AuBi, (110) surface slab, about 10 Å thick | r²SCAN | DOS within ~0.2 eV of EF 0.613 states/eV per atom
Tl3OAt (P63/mmc), (10-10) surface, 12.4 Å film | HSE06 | average nearest-neighbor distance 2.749 Å | distance between the top and bottom atomic planes of the slab 10.24 Å | minimum atomic pair distance r_min 2.485 Å
Ba5SrS5O (Cm) | SCAN+rVV10 | calculated energy gap 2.64 eV
CaCu2Zn2 (I4/mmm) | HSEsol | DOS within ~0.2 eV of EF 0.385 states/eV per atom
CaPtCuGa2 (P4/nmm) | PBEsol | formation enthalpy -0.61 eV/atom
TiTaNiAu (P4mm), (110) surface, 9.0 Å film | PBEsol | work function φ 4.57 eV
Y4Al2O9 (P21/c), neutral Al vacancy (site 2 of 2), 60-atom cell | r²SCAN | total spin moment ms of the cell 3 Bohr magnetons | largest local spin magnetic moment μ_spin 0.791 Bohr magnetons
Y2NiZn (110) (P4/mmm), 12.1 Å film | LDA | DOS within ~0.2 eV of EF 0.746 states/eV per atom
TiRuSi (Pnma) | r2SCAN+SOC | volume per atom 14.4 A^3/atom [measured: TiRuSi (Ima2): volume = 14.16 Å³/atom (diffraction)]
SnGeSSe (P21/m), 2D form, 2 layers | r2SCAN+rVV10 | electron affinity χ 3.85 eV
Cs2UBr6 (111) (Fm-3m), 19.1 Å film | PBEsol | average nearest-neighbor distance 2.986 Å | distance between the top and bottom atomic planes of the slab 15.87 Å | minimum atomic pair distance r_min 2.743 Å
Zr6Mn7 (R-3m), (10-11) surface, 12.5 Å film | r²SCAN | DOS within ~0.2 eV of EF 1.122 states/eV per atom